DFT results

r2SCAN run on epsilon-tantalum mononitride [P-62m, No. 189] finished: cell volume per atom = 11.4 Å3/atom [lab value: volume 11.34 Å³/atom (diffraction)]
PBEsol run on Rb3PtH5 [P4/mbm], Au substituting for Pt, 1 in 4 finished: calculated largest gap near EF = 2.030 eV, calculated occupied-unoccupied gap = 0.133 eV
r2SCAN run on Nb4VGa3 [I4/mcm, No. 140] finished: cell volume per atom = 16.2 Å3/atom
HSE12 run on SnTeS4 [C2/m, No. 12], sheet, 3-layer stack finished: electron affinity χ = 4.81 eV
LDA run on cubic strontium disilicide, Ge replacing Si (Ge_Si), substituted fraction x = 1/16 (remark: doubtful: it includes the strain energy of another functional's geometry) finished: substitution energy = -0.08 eV
PBEsol run on Ti2MoGa2 [P4/mbm, No. 127] (remark: without LO-TO splitting) finished: top zone-centre optical mode = 356 cm⁻¹
r2SCAN+rVV10 run on V4W3Mn(110) [P4/mmm, No. 123], 6.4-Å-thick slab finished: surface energy γ = 3.58 J m-2
N12 run on Ti2InN [P6_3/mmc, No. 194] finished: N(E) within ~0.4 eV of EF = 0.581 states/eV per atom
HSEsol run on Ti2VMo5 [I4/mmm], neutral Mo-on-V antisite, 32-atom cell finished: N(E) within ~0.4 eV of EF = 0.842 states/eV per atom
r2SCAN run on Ti2MoGe2Si4 [C222], (001) surface, 6.5 Å film finished: surface energy γ = 2.08 J m-2
PBEsol+SOC run on CoCuInBi(010) [Pmc2_1, No. 26], 5.5-Å-thick slab finished: net magnetic moment μ = 0.16 μB/atom
PET-OMat-S (machine-learned potential) run on Zr2Pd4ZnAl [P-3m1] finished: arithmetic mean of the Voigt and Reuss shear moduli = 45.23 GPa, polycrystalline Young's modulus (Hill) = 122.5 GPa, elastic stiffness constant C11 = 208.8 GPa, elastic stiffness constant C12 = 117.6 GPa, elastic stiffness constant C13 = 90.83 GPa, elastic stiffness constant C33 = 238.2 GPa